Computed values

B6Si in R-3m by PBEsol -> calculated band gap E_g 0.00 eV [experiment: B6Si (Pnnm): band gap = 0.5 eV (approximate)]
HfTiZrNi4Sb4 in I-4 by r²SCAN+rVV10 -> calculated band gap E_g 0.82 eV
MgZnO2 in C222, on the lattice of CdZnO2 by HSE06 -> calculated band gap E_g 3.07 eV [experiment: MgZnO2 (alloy, P63mc): band gap = 4.5 eV (film)]
CaS3 in Aea2 by HSE06 -> calculated E_g^dir 1.905 eV
SrCdBiF in P4/nmm, -2% [110] uniaxial strain by PBEsol+D3(BJ) -> calculated band gap E_g 0.18 eV
La2Co3Ge in R-3m by vdW-DF-cx (remark: doubtful: it includes the strain energy of another functional's geometry) -> ΔE_f -0.30 eV/atom
LaYCN2O2 in P3m1, at a pressure of 20 GPa by LDA -> volume 12.9 Å3/atom
H2InBr5 in P1 by evGW0@r²SCAN -> calculated band gap E_g 5.68 eV
CaZnO2 in P3121 by BEEF-vdW -> ΔE_f -2.20 eV/atom
Hg2Be3S5 in R3m by r2SCAN -> hole effective mass (harmonic mean over directions) 0.656 m_e
Co4Ti3Fe in Im-3m, on the lattice of Co4Mn3Fe by PBEsol -> total magnetic moment per atom 0.49 μB/atom
Li2YScSeS3 in Pm by PBEsol -> volume 19.1 Å3/atom
TaW2B6 in R-3m, -1.5% [11-20] uniaxial strain by PET-OMAD-S (machine-learned potential) -> E(ε) − E(0) 2.825 meV/atom, uniaxial stress σ (positive in tension) -6.902 GPa
Li2AcBS4 in I-42m by r²SCAN+D3(BJ)-ATM -> volume 18.7 Å3/atom
MgLaLuSiO6 in R3 by WC -> ΔE_f -3.28 eV/atom
Ba2CdTeO6 in R-3, +3.6% biaxial strain parallel to (0001) by WC -> calculated E_g^dir 1.059 eV [experiment: unstrained Ba2CdTeO6 (I4/m): band gap = 3.3 eV (powder, diffuse reflectance)]
LaBiAl2O6 in R3, +1% biaxial strain parallel to (0001) by r2SCAN -> E(ε) − E(0) 3.005 meV/atom, mean in-plane stress σ_∥ (positive = tensile) 4.300 GPa
B3N2P in I-4m2, -2.4% uniaxial strain along [110] by PBEsol on HSE06 bands+SOC (remark: doubtful) -> μ_p (∥ stress, 300 K) 231.3 cm²/Vs
Ag2ZnSnS4 in I-42m, +1.5% biaxial strain parallel to (001) by GW (G0W0 from r²SCAN) -> calculated E_g^dir 1.289 eV
ZrAgZn2 in F-43m by MS-B86bl -> near-Fermi-level density of states (DOS, window half-width ≈ 0.2 eV) 0.361 states/eV per atom, average band velocity magnitude at E_F 6.496 10⁵ m/s
ZrAuZn4 in P6/mmm by r²SCAN+SOC -> volume 15.9 Å3/atom
Ga4AlN5 in I-4 by r2SCAN -> ΔE_f -0.84 eV/atom
MgHfO3 in Cmcm by LDA -> CBM effective mass 0.75 m_e
NaGeP in R3m by RPA@r²SCAN -> ΔE_f -0.37 eV/atom
NaAgZnS2 in P3m1 by PBEsol (remark: doubtful: the cell is unstable against strain in DFT) -> C11 51.73 GPa, C12 48.61 GPa, C13 22.13 GPa, C33 57.41 GPa, C44 -2.09 GPa
HfCo2Au in P4/mmm by r2SCAN -> total magnetic moment per atom 0.23 μB/atom
Ir4P4Te3S in R3, -3% biaxial strain parallel to (0001) by MACE-MPA-0 (machine-learned potential) (remark: without LO-TO splitting) -> highest phonon wavenumber at q = 0 (without LO–TO splitting) 375 cm-1
Ba4As2ClBr in P2/m by PBEsol (remark: doubtful) -> average high-frequency dielectric constant 6.324, n_avg (long-wavelength limit, mean over directions) 2.515
CoAs2O6 in P-31m by LDA (remark: not the ground state) -> max. atomic spin moment m_s 2.547 μ_B [experiment: ordered moment = 2.66 μB (for Co, low-temperature neutron powder diffraction)]
Mg3Au2Ag in P4/mmm by r2SCAN -> ΔE_f -0.48 eV/atom
Ca2Ga2In in Immm by r2SCAN -> ΔE_f -0.50 eV/atom
Y4PSb3 in Cmmm, in the Sc4PSb3 lattice by PBEsol -> near-Fermi-level density of states (DOS, window half-width ≈ 0.2 eV) 0.158 states/eV per atom